r2SCAN run on intermetallic Ti2MnFeRu4 in #139 finished: E_f = -0.44 eV atom⁻¹
rMS-RPBEl run on CdHg2S2Te2Zn in #8 (remark: doubtful: the gap is so narrow that the bands may be crossed or inverted) finished: calculated band-gap energy = 0.05 eV
PBEsol run on SSe2TeZn4 in #8 finished: cell volume per atom = 22.9 Å³ per atom
HSE06 run on gallium aluminum arsenide (GaAlAs2) in #156, (0001)-plane biaxial strain: +1.5% finished: calculated minimum direct band gap = 1.385 eV
HSE06 run on intermetallic Ti5Pd in #123 finished: single-crystal elastic constant C33 = 190.6 GPa, single-crystal elastic constant C44 = 84.48 GPa, Voigt-Reuss-Hill Poisson ratio ν_VRH = 0.287, longitudinal sound velocity vl (polycrystalline) = 6.237 km/s, isotropic aggregate VS = 3.407 km/s, θD from elastic constants = 442.9 K
PBEsol run on chromium aluminum fluoride (CrAlF6) in #148 finished: bulk modulus B0 = 38 GPa
PBEsol run on magnesium cadmium oxide (Mg3Cd2O5) in #166 finished: E_f = -2.08 eV atom⁻¹
r2SCAN run on rock-salt RbI in Fm-3m finished: Voigt-Reuss-Hill Poisson ratio ν_VRH = 0.286, longitudinal sound velocity vl (polycrystalline) = 2.300 km/s, isotropic aggregate VS = 1.260 km/s, θD from elastic constants = 113.0 K [experiment: Poisson's ratio = 0.303 (rock salt, 298 K, Hill average of measured single-crystal constants, ultrasonic pulse), longitudinal speed of sound = 2.245 km/s (298 K), transverse speed of sound = 1.16 km/s (B1, polycrystal), Debye temperature = 119 K]
rVV10 run on niobium titanium selenide (NbTi2Se6) in #148 finished: bulk modulus B0 = 41 GPa
PBEsol run on AlO4P in #82 finished: cell volume per atom = 15.6 Å³ per atom [experiment: volume = 12.94 Å³/atom (diffraction)]
HSE06 run on Ca2MgNAs in P4/mmm finished: cell volume per atom = 19.2 Å³ per atom
r2SCAN run on intermetallic Ca2NiPtGa in #44, at 1.5 GPa (remark: without LO-TO splitting) finished: highest phonon wavenumber at q = 0 (without LO–TO splitting) = 238 cm-1
AM05 run on LaAgPt2Tl2 in Cccm finished: average DOS within approximately ±0.4 eV of the Fermi level = 0.643 states/eV per atom
r2SCAN run on intermetallic Mn2CoGa in #216 (remark: doubtful: the run may have ended in a false, metastable or unconverged electronic or spin state) finished: E_f = -0.15 eV atom⁻¹
HSE06+D3 run on BiClSe in #186 (remark: without LO-TO splitting) finished: highest phonon wavenumber at q = 0 (without LO–TO splitting) = 215 cm-1
PBEsol run on scandium zinc gallium sulfide (ScZn3GaS6) in #160 finished: single-crystal elastic constant C44 = 23.29 GPa, Voigt-Reuss-Hill Poisson ratio ν_VRH = 0.326, longitudinal sound velocity vl (polycrystalline) = 5.311 km/s, isotropic aggregate VS = 2.697 km/s, θD from elastic constants = 332.7 K
PBEsol run on sodium strontium thallium chloride (NaSr2TlCl6) in #146 finished: calculated minimum direct band gap = 4.316 eV
HSE06+D3(BJ) run on In2S3Sb2Se3 in #160, (0001)-plane biaxial strain: -2% finished: calculated minimum direct band gap = 1.357 eV, strain energy Es = 7.451 meV per atom, mean in-plane stress σ∥ (positive = tensile) = -2.579 GPa
HSE06 run on double perovskite GeLa2MgO6, at 5 GPa finished: relative volume change = -2.785 %
HSEsol run on hcp Al in #194 (remark: doubtful: it includes the strain energy of another functional's geometry) finished: E − E_fcc = 40.76 meV per atom
HSE12s+SOC run on In6N3OS2 in #12 finished: calculated band-gap energy = 0.00 eV
HSE06 run on zirconium vanadium nitride (ZrVN2) in #51 finished: average DOS within approximately ±0.2 eV of the Fermi level = 0.235 states/eV per atom, near-EF spin polarization = -7.28 %, maximum local spin moment = 1.361 Bohr magnetons
r2SCAN run on magnesium cadmium mercury telluride (MgCd2HgTe4) in #111, at 3 GPa finished: cell volume per atom = 32.7 Å³ per atom
r2SCAN run on Mg3BN3 in P4/mmm, at 15 GPa finished: calculated minimum direct band gap = 0.749 eV